Simulation summary

Compound & Space group & Case & Method & Remark & Result & measured \\
\hline
(1 1 0)-oriented InN surface & F$\bar{4}$3m & - & r2SCAN+rVV10 & - & valence band maximum below the vacuum level 5.33 eV & - \\
Rb$_{3}$Po$_{4}$O$_{12}$ & Im$\bar{3}$m & - & r²SCAN & - & volume 15.8 Å^3/atom & - \\
ZnSr$_{2}$SbO$_{6}$ & Fm$\bar{3}$m & - & r²SCAN & - & largest atomic magnetic moment 0.15 μ_B; saturation magnetic polarisation J$_{s}$ 0.09 T; magnitude of the spin polarisation P at the Fermi energy 84 %; energy advantage of parallel spin alignment over the best alternative arrangement 29 meV per magnetic atom & - \\
RuN$_{3}$Cl$_{2}$ & P$\bar{1}$ & - & r2SCAN+rVV10 & - & modulus of elasticity in shear 13 GPa; tensile modulus 34 GPa & - \\
(10$\bar{1}$0)-oriented RaPo surface & P6$_{3}$/mmc & - & r²SCAN & - & valence band maximum below the vacuum level 4.31 eV & - \\
Al$_{2}$Ga$_{2}$CsSb$_{3}$Te$_{2}$ & P$\bar{4}$m2 & - & r2SCAN+rVV10 & - & modulus of elasticity in shear 24 GPa; tensile modulus 60 GPa & - \\
Mo$_{2}$LaTlO$_{8}$ & I$\bar{4}$ & - & r²SCAN & - & magnetic moment per atom 0.00 μB per atom & - \\
FePd & P4/mmm & (001) surface & r²SCAN & - & surface energy σ 1.53 J/m2 & - \\
Si$_{7}$C & P$\bar{4}$3m & - & r²SCAN & - & ρ$_{calc}$ 2.51 g/cc; energy above the convex hull of competing phases 260 meV atom⁻¹; Fermi-level density of states 0.02 per eV per atom & - \\
Sc$_{3}$ON & R$\bar{3}$ & - & r²SCAN & - & B$_{0}$ 138 GPa & - \\
Mg$_{2}$LaLi & F$\bar{4}$3m & - & GGA-PBEsol & - & logarithmic average phonon frequency ω$_{log}$ 11.2 meV; λ⟨ω²⟩ 48 meV² & - \\
MoO2F & I4/m & - & r2SCAN+U & - & formation energy from the elements -2.16 eV per atom & - \\
SnGeSe$_{3}$ & R3 & - & HSE06+D3 & - & theoretical minimum direct band gap 0.81 eV; ρ$_{calc}$ 5.70 g/cc; energy above the convex hull of competing phases 32 meV atom⁻¹ & - \\
SrLi$_{2}$GeS$_{4}$ & I$\bar{4}$2m & gap: HSE06, wavelength: 193, period: 100, width: 30, height: 150 & an index that was given by hand & with an index that was given by hand & extinction ratio of the wire grid at 193 nm 57.1 dB; transmission of the wire grid at 193 nm 28 %; film RI at 193 nm 2.22; k (film, λ = 193 nm) 1.18 & - \\
AuCa$_{2}$P & P2$_{1}$/m & temperature: 600, bands: hse06, carriers: electrons, doping: 19 & r2SCAN's bands fitted to HSE06's (with spin-orbit coupling) & - & HSE06+SOC band gap of the bands used 0.82 eV & - \\
(11$\bar{2}$0)-oriented Na$_{12}$Sr$_{2}$CaC$_{9}$N$_{18}$ surface & P$\bar{3}$m1 & - & r²SCAN & perhaps lowered by a distortion & surface energy σ 0.79 J/m2 & - \\
(10$\bar{1}$2)-oriented NbDyB$_{4}$ surface & P6/mmm & - & GGA-PBEsol & - & E$_{vac}$ − E$_{F}$ 3.77 eV & - \\
ZrSc$_{3}$N$_{4}$ & Pm$\bar{3}$m & - & phonons alone in PBEsol, at 300 K & - & electron mean free path λ (300 K) 16.7 nm & - \\
InAsF$_{6}$ & R$\bar{3}$ & - & r2SCAN+rVV10 & - & volume 14.4 Å^3/atom & - \\
perovskite ScSmO$_{3}$ & - & - & r²SCAN & - & formation energy from the elements -3.83 eV per atom & - \\
Lu2SbSe & R-3m & - & r2SCAN+rVV10 & - & volume 24.6 Å^3/atom & - \\
In$_{27}$Rb$_{8}$Sb$_{19}$ & R3 & temperature: 150 & r2SCAN+rVV10 & - & phonon thermal conductivity along the c axis at 150 K from r2SCAN Boltzmann transport calculations 0.76 W m-1 K-1 & - \\
Al$_{2}$PSe & P$\bar{3}$m1 & - & r2SCAN+rVV10 & - & modulus of elasticity in shear 25 GPa; tensile modulus 62 GPa & - \\
AlYN$_{2}$ & P3$_{1}$21 & - & r²SCAN & - & high-frequency dielectric constant ε$_{∞}$ (r2SCAN) 5.62 & - \\
(1 0 0)-oriented ordered Ba$_{0.5}$Ca$_{0.5}$Al$_{4}$ surface & P4/mmm & - & r²SCAN & - & surface energy σ 0.82 J/m2 & - \\
wurtzite MnN & - & - & HSE & - & theoretical band-gap energy 0.00 eV & - \\
(0 0 1)-oriented Re$_{8}$Hg$_{3}$Se$_{16}$ surface & P$\bar{1}$ & - & r2SCAN+rVV10 & - & valence band maximum below the vacuum level 5.16 eV & - \\
AlInSe$_{3}$ & Cm & - & HSE & - & theoretical minimum direct band gap 1.82 eV & - \\
Al$_{2}$FeO$_{4}$ & I4$_{1}$/amd & - & r2SCAN+U & - & volume 9.7 Å^3/atom & Al2FeO4 (Fd-3m): volume = 9.69 Å³/atom (diffraction) \\
Mg$_{7}$Ge$_{2}$Bi$_{2}$ & P$\bar{4}$m2 & - & HSE & - & volume 25.8 Å^3/atom & - \\
calciotantite (Ta$_{4}$CaO$_{11}$) & - & - & r²SCAN & - & volume 12.9 Å^3/atom & volume = 12.81 Å³/atom (diffraction) \\
CaPd6AgN & F-43m & - & r²SCAN & - & formation energy from the elements -0.19 eV per atom & - \\